formula & symmetry & system & theory & remark & result & experiment \\
\hline
Cd7STe6 & R3m, no. 160 & +1% biaxial strain in the (0001) plane, other dimensions held & HSE06 & - & computed minimum direct band gap 1.197 eV; elastic strain energy 1.560 meV per atom; mean in-plane normal stress in the tension-positive convention 0.923 GPa & - \\
InSbS2 & R3m, no. 160 & - & r2SCAN50 & - & computed minimum direct band gap 2.285 eV & - \\
Cs2LiYI6 & Fm-3m & - & B1WC & - & computed minimum direct band gap 3.992 eV & - \\
cinnabar-type HgSe & - & +3.6% shear strain between [11-20] and [1-100] & TASK & - & computed minimum direct band gap 1.443 eV & unstrained HgSe (F-43m): band gap = 0.0 eV (zero-gap material) \\
Ca2Li2STeF2 & P4mm, no. 99 & - & HSE06 & - & computed minimum direct band gap 3.048 eV & - \\
C8H7SbTe2 & P21, no. 4 & -1.5% biaxial strain in the (001) plane & r2SCAN+SOC & - & computed minimum direct band gap 0.683 eV & - \\
Ba3ZnAs2O & P4/mmm, no. 123 & at 0.5 GPa & HSE06 & - & computed minimum direct band gap 1.088 eV & - \\
InGaZnO4 & R3m, no. 160 & - & MS2 & - & computed minimum direct band gap 1.326 eV & InGaZnO4 (R-3m): band gap = 3.27 eV (powder, optical gap) \\
BaPbPCl & R3m, no. 160 & - & r2SCAN & - & computed minimum direct band gap 1.630 eV & - \\
C2H9N11O8 & C2/c, no. 15 & at 2 GPa & DD-r2SCANH & - & computed minimum direct band gap 6.183 eV & - \\
Au2CdGeS4 & Pmn21, no. 31 & - & HSEsol & - & computed minimum direct band gap 2.212 eV & - \\
C4H9N7 & P21/m, no. 11 & at 4 GPa & HSEsol & - & computed minimum direct band gap 6.107 eV & - \\
Ge2Sb4SeTe7 & Pm & - & evGW@r2SCAN & doubtful & computed minimum direct band gap 0.417 eV & - \\
C18H16Cl2N4Pd & P-1, no. 2 & at 2 GPa & HSE06+D3 & - & computed minimum direct band gap 4.230 eV & - \\
C17H22O5S & P1, no. 1 & at 6 GPa & RS-DDH & - & computed minimum direct band gap 5.561 eV & - \\
C5H5N3O & P-1 & at 6 GPa & mBJ & - & computed minimum direct band gap 3.268 eV & - \\
GaAl6NAs6 & Cm, no. 8 & +2.4% uniaxial strain along [100] & PBEsol & doubtful: the gap is so narrow that the bands may be crossed or inverted & computed minimum direct band gap 0.173 eV & - \\
PbFCl-type BaFCl & - & - & HSE06 & - & computed minimum direct band gap 6.816 eV & - \\
MgSnPAs & I212121, no. 24 & - & r2SCANh & - & computed minimum direct band gap 1.845 eV & - \\
GeBr4 & C2/c, no. 15 & at 8 GPa & SCAN0 & - & computed minimum direct band gap 4.827 eV & - \\
ordered Cd0.75Hg0.25S & Amm2, no. 38 & -0.75% biaxial strain in the (010) plane & DD-PBE0 & - & computed minimum direct band gap 1.637 eV; 50th-percentile optical transition energy 6.275 eV & - \\
In2Sc3Ga2N7 & I4mm, no. 107 & - & HSE06 & - & computed minimum direct band gap 1.544 eV & - \\
KTlI2 & R-3m, no. 166 & - & PBEsol & - & computed minimum direct band gap 2.850 eV & - \\
CsH2PO4 & Fdd2, no. 43 & - & HSE06 & - & computed minimum direct band gap 6.952 eV & - \\
Ga2TeSe4 & I4/m, no. 87 & - & GLLB-SC & - & computed minimum direct band gap 2.884 eV & - \\
MgPSe3 & R-3, no. 148 & - & LDA & - & computed minimum direct band gap 1.951 eV & - \\
W2MoS4Se2 & P-6m2 & - & r2SCAN+rVV10 & - & computed minimum direct band gap 1.303 eV & - \\
COS & R3m, no. 160 & - & HISS & - & computed minimum direct band gap 6.929 eV & - \\
Pb2BiInS5 & Cmc21, no. 36 & - & LDA & - & computed minimum direct band gap 1.522 eV & - \\
CBr4 & I-42m, no. 121 & - & HSE06+D3 & - & computed minimum direct band gap 4.278 eV & - \\
RbUO3Cl & P21/m, no. 11 & +3% uniaxial strain along [100] & SOGGA11-X & - & computed minimum direct band gap 6.244 eV & - \\
Sc4SiGeO10 & I-4m2, no. 119 & - & RS-DDH & - & computed minimum direct band gap 5.466 eV & - \\